First-principles data

Cs2AuBiBr6 (P4/mmm), at 1 GPa
functional: GGA-PBEsol
cell volume per atom: 34.5 A^3/atom

cubic CuY (Pm-3m), under 1 GPa
functional: SevenNet-0 (machine-learned potential)
cell volume per atom: 20.8 A^3/atom

tetragonal ordered SnSe0.2Te0.8 (I4/mmm)
functional: r²SCAN
cell volume per atom: 31.3 A^3/atom

orthorhombic Ni2CoB3 (Amm2)
functional: SevenNet-l3i5 (machine-learned potential)
cell volume per atom: 8.0 A^3/atom

orthorhombic AlCuNi (Pmmm)
functional: MACE-MPA-0 (machine-learned potential)
cell volume per atom: 14.8 A^3/atom

CuPt-ordered Ga2PAs (R3m)
functional: GGA-PBEsol
cell volume per atom: 21.8 A^3/atom

VSe (Cmcm)
functional: GGA-PBEsol
cell volume per atom: 16.8 A^3/atom
observed: VSe (P63/mmc): volume = 16.59 Å³/atom (diffraction)

C15 V2Hf
functional: GGA-PBEsol
cell volume per atom: 15.7 A^3/atom
observed: volume = 16.97 Å³/atom (diffraction)

trigonal SiC5 (P3m1)
functional: optB88-vdW
cell volume per atom: 7.3 A^3/atom

hexagonal Ga2Y (P6/mmm)
functional: GGA-PBE
cell volume per atom: 21.2 A^3/atom
observed: volume = 21.05 Å³/atom (diffraction)

6H-SiC (P63mc)
functional: PET-MAD-S 1.6 (machine-learned potential)
cell volume per atom: 10.4 A^3/atom
observed: volume = 10.36 Å³/atom (6-layer polytype, diffraction)

orthorhombic SnPbO2 (Cmc21), under 4.5 GPa
functional: rVV10
cell volume per atom: 17.1 A^3/atom